{"formula": "GaSiO₃", "sg": "P4₃2₁2", "xc": "HSE06", "theoretical band gap [eV]": 4.78}
{"formula": "BiZrO4", "sg": "P-1", "xc": "HSE06", "theoretical band gap [eV]": 2.10}
{"formula": "Ba₆CeO₈", "sg": "Fm3̄m", "xc": "HSE06", "theoretical band gap [eV]": 4.20}
{"formula": "CdI2-type magnesium diiodide", "xc": "HSE06+D3", "theoretical band gap [eV]": 4.40}
{"formula": "gamma-barium aluminum pentafluoride", "sg": "P2₁", "xc": "HSE06", "theoretical band gap [eV]": 9.94}
{"formula": "YInO3", "sg": "P63cm", "xc": "HSE06", "theoretical band gap [eV]": 3.57, "measured": "band gap = 3.8 eV (powder, diffuse reflectance edge)"}
{"formula": "La₃AlBr₃", "sg": "Pm3̄m", "xc": "r2SCAN", "theoretical band gap [eV]": 0.00}
{"formula": "Cd2AsI", "sg": "Pna21", "xc": "HSE06", "theoretical band gap [eV]": 1.56}
{"formula": "Sr₂NbN₃", "sg": "C2/c", "xc": "DD-r²SCANH with spin-orbit coupling", "theoretical band gap [eV]": 3.80}
{"formula": "TiPdGe", "sg": "P6̄2m", "xc": "r2SCAN", "theoretical band gap [eV]": 0.00}
{"formula": "GaAl₂As₃", "sg": "Cc", "xc": "G0W0 with spin-orbit coupling", "theoretical band gap [eV]": 2.30}
{"formula": "NaSnF₅", "sg": "C2/c", "xc": "HSE06", "theoretical band gap [eV]": 6.96}
{"formula": "Mn₂InCr₃Se₈", "sg": "R3̄m", "xc": "HSE06", "theoretical band gap [eV]": 1.02}
{"formula": "AlSiCN", "sg": "P3m1", "xc": "HSE06", "theoretical band gap [eV]": 4.43}
{"formula": "ordered PbSe₀.₅S₀.₅", "sg": "R3̄m", "xc": "r²SCAN+rVV10", "theoretical band gap [eV]": 0.57, "measured": "PbSe0.5S0.5 (alloy, Fm-3m): band gap = 0.33 eV (300 K)"}
{"formula": "tolovkite (IrSbS)", "xc": "DD-r²SCANH with spin-orbit coupling", "theoretical band gap [eV]": 1.93}
{"formula": "SrCa₂P₂", "sg": "P3̄m1", "xc": "HSE06", "theoretical band gap [eV]": 2.33}
{"formula": "CuHg₂GaS₄", "sg": "I4̄", "case": "start: HSE06", "xc": "GW (G0W0@HSE06)", "theoretical band gap [eV]": 0.95}
{"formula": "Ba₃Si₄P₆", "sg": "P2₁/m", "xc": "HSE06", "theoretical band gap [eV]": 1.06}
{"formula": "ordered K₀.₅Na₁.₅HfO₃", "sg": "P6₃/mcm", "xc": "HSE06", "theoretical band gap [eV]": 5.34}
{"formula": "Lu₃ScO₆", "sg": "R3̄", "xc": "r2SCAN", "theoretical band gap [eV]": 4.77}
{"formula": "Al₄SnO₈", "sg": "C2/m", "xc": "HSE06", "theoretical band gap [eV]": 5.47}
{"formula": "SrGeO3", "sg": "Pm-3m", "xc": "G0W0 with spin-orbit coupling", "theoretical band gap [eV]": 2.52, "measured": "band gap = 2.7 eV (cubic perovskite)"}
{"formula": "Y3GaO6", "sg": "Cmc21", "xc": "G0W0 with spin-orbit coupling", "theoretical band gap [eV]": 6.03, "measured": "band gap = 5.49 eV (powder, UV-visible absorption)"}
{"formula": "thallium monochloride (TlCl)", "sg": "Pm3̄m", "xc": "PBE0", "theoretical band gap [eV]": 3.58, "measured": "band gap = 3.22 eV (indirect)"}
{"formula": "LaMn3Cr4O12", "sg": "Im-3", "xc": "HSE06", "theoretical band gap [eV]": 3.37}
{"formula": "CuBeGaSe₃", "sg": "I4̄2d", "xc": "HSE06", "theoretical band gap [eV]": 2.15}
{"formula": "Ca4MgZn(AsO4)4·4H2O", "sg": "P-1", "xc": "HSE06", "theoretical band gap [eV]": 5.85}
{"formula": "germanium(II) selenide (GeSe)", "sg": "R3m", "xc": "HSE06", "theoretical band gap [eV]": 0.61, "measured": "GeSe (orthorhombic, Pnma): band gap = 1.1 eV (indirect)"}
{"formula": "Zn2Sn2SbP3", "sg": "C2", "xc": "HSE06", "theoretical band gap [eV]": 1.06}
{"formula": "PtSnS", "sg": "P2₁3", "xc": "an optimally tuned hybrid with spin-orbit coupling", "theoretical band gap [eV]": 0.99}
{"formula": "PbZrO3", "sg": "Amm2", "xc": "HSE06", "theoretical band gap [eV]": 3.69}